First-principles data

When SnSi5C6 (space group P3m1, No. 156) (+0.75% biaxial strain in the (10-10) plane) is calculated with PET-MAD-S 1.6 (machine-learned potential), the volume per atom is 11.4 Å³/atom.

We ran PBE on a sheet of ZrSnSe4 and found that its E_vac − EF is 5.88 eV.

When L12 zirconium trialuminide (space group Pm-3m, No. 221) is calculated with vdW-DF-cx (remark: doubtful), the mean magnitude of the group velocity on the Fermi surface is 7.127 10⁵ m/s.

When a freestanding sheet of molybdenum disulfide (MoS2) is calculated with RPBE, the CBM depth below vacuum is 4.22 eV.

When MgCdW2O8 (space group P2) is calculated with RPBE, the average electron effective mass is 2.31 m0.

We ran LDA on NaGeI3 (space group R3m) and found that its harmonic average of the effective mass of holes over crystal directions is 0.101 m0.

We ran PBE on cupric oxide (CuO) (space group P4_2/mmc, No. 131) and found that its volume per atom is 11.4 Å³/atom. When CuO (C2/c) is measured, the volume is 10.13 Å³/atom (diffraction).

When NaCl-type strontium telluride is calculated with GW (G0W0 from PBE), the computed Eg is 2.90 eV. Measurements on it find a smallest direct gap of 3.6 eV (optical spectroscopy).

When Al3PAsSb (space group Imm2) (on the lattice of Ga3PAsSb) is calculated with PBEsol, the elastic-constant Debye temperature TD is 367.1 K.

We ran PET-OMat-S (machine-learned potential) on ZrTi3CrN5 (space group I4mm, No. 107) (-0.8% biaxial strain in the (001) plane) and found that its volume per atom is 10.0 Å³/atom.

We ran PBE on ordered Ge1.5Si1.5N4 (space group C2, No. 5) (+0.5% uniaxial strain along [100]) and found that its unit cell dimension a is 9.478 angstrom, its unit-cell parameter b is 6.667 angstrom, its unit-cell parameter c is 6.637 angstrom, its theoretical density is 4.603 g/cm^3, its average nearest-neighbor distance ⟨dNN⟩ is 1.774 angstrom and its shortest Ge–neighbor distance in the first coordination shell is 1.848 angstrom.

When ordered Ga1.5Al0.5O3 (space group Cm, No. 8) (-0.75% biaxial strain in the (010) plane) is calculated with GFN1-xTB (tight binding), the volume per atom is 11.0 Å³/atom.

When VTaC (space group P3m1, No. 156) is calculated with PET-OMat-S (machine-learned potential) (remark: without LO-TO splitting), the highest phonon wavenumber at q = 0 (without LO–TO splitting) is 650 cm-1.

When Mg3Cd4SeTe6 (space group Cm) is calculated with PET-OMat-S (machine-learned potential) (remark: without LO-TO splitting), the highest phonon wavenumber at q = 0 (without LO–TO splitting) is 268 cm-1.

We ran r2SCAN+rVV10 on GaB3N2P2 (space group Cm, No. 8) and found that its electronic DOS in a window of about ±0.2 eV centered on the Fermi energy is 0.148 states/eV per atom.

We ran PBE on MoOS (space group F-43m, No. 216) (+1.8% shear strain between [001] and [110]) and found that its average nearest-neighbor distance ⟨dNN⟩ is 2.374 angstrom, its shortest Mo–neighbor distance in the first coordination shell is 2.364 angstrom and its maximum first-shell Mo–neighbour separation r_max is 2.425 angstrom.

We ran r2SCAN on Sn4SSe2Te (space group Pmmm, No. 47) and found that its volume per atom is 27.7 Å³/atom.

When fluorite-type magnesium fluoride (-3% uniaxial strain along [110], other dimensions held) is calculated with PBE, the lowest optical-branch frequency at the BZ center (negative for an imaginary mode) is 233.2 cm-1.

We ran PBEsol+U on a sheet of MnFeBr4 (on the lattice of MnFeCl4) and found that its DOS at EF is 0.681 states/eV per atom, its spin polarization near the Fermi level is -100 % and its largest on-site spin moment is 4.555 μ_B.

When VMnBa2O6 (space group Pmm2, No. 25) is calculated with HSE06, the largest on-site spin moment is 3.255 μ_B.

When AgInS2 (space group Fdd2) is calculated with r2SCANh, the computed Eg is 1.39 eV. Experimentally, AgInS2 (phase not stated) has a band gap of 1.95 eV.

When a freestanding sheet of MoW2S3Se3 (+2% biaxial strain in its plane) is calculated with Stillinger-Weber (force field), the ΔE vs. the undeformed cell is 10.19 meV/atom and the mean normal membrane stress (tension positive) is 2.624 N/m.

We ran PBEsol on wurtzite HgS (space group P63mc) (remark: doubtful: it includes the strain energy of another functional's geometry) and found that its formation enthalpy is -0.22 eV per atom. Measurements on HgS (phase not stated) find a formation enthalpy of -58.2 kJ/mol (298 K).

When Ni2ZnO4 spinel (+3.6% biaxial strain in the (111) plane, other dimensions held) is calculated with PBE, the electronic DOS in a window of about ±0.4 eV centered on the Fermi energy is 0.516 states/eV per atom, the largest on-site spin moment is 0.961 μ_B and the mean in-plane stress (negative in compression) is 12.19 GPa.